Simulation summary

With DFT (r2SCAN), we obtain for Sc$_{2}$Sr$_{3}$O$_{6}$ (space group I4/mmm, No. 139) an energy of formation of -3.4 eV/atom.
With optB88-vdW, we obtain for Au2CuPS4 (space group I-4) (remark: doubtful: it includes the strain energy of another functional's geometry) an energy of formation of -0.1 eV/atom.
Calculations on AlAg$_{2}$Y$_{3}$ (space group P4/mmm, No. 123) with SCAN (remark: doubtful: it includes the strain energy of another functional's geometry) yield an energy of formation of -0.4 eV/atom.
Calculations on AlTi$_{2}$ (space group Cmcm, No. 63) with PET-OMat-S (machine-learned potential) yield an energy of formation of -0.3 eV/atom.
With MS-B86bl, we obtain for AlTa (space group P2$_{1}$/m, No. 11) an energy of formation of -0.2 eV/atom. When AlTa (phase not stated) is measured, the formation enthalpy is -19.2 kcal/mol (298 K).
Calculations on Zr2Co (space group I4/mcm) with MS-B86bl yield an energy of formation of -0.3 eV/atom. Experiment gives it a formation enthalpy of -79.19 kJ/mol (298 K, direct synthesis calorimetry).
With DFT (r2SCAN), we obtain for CoB (space group I41/amd) an energy of formation of -0.3 eV/atom.
Calculations on NaKSe (space group P4/nmm, No. 129) with GAM yield an energy of formation of -0.9 eV/atom.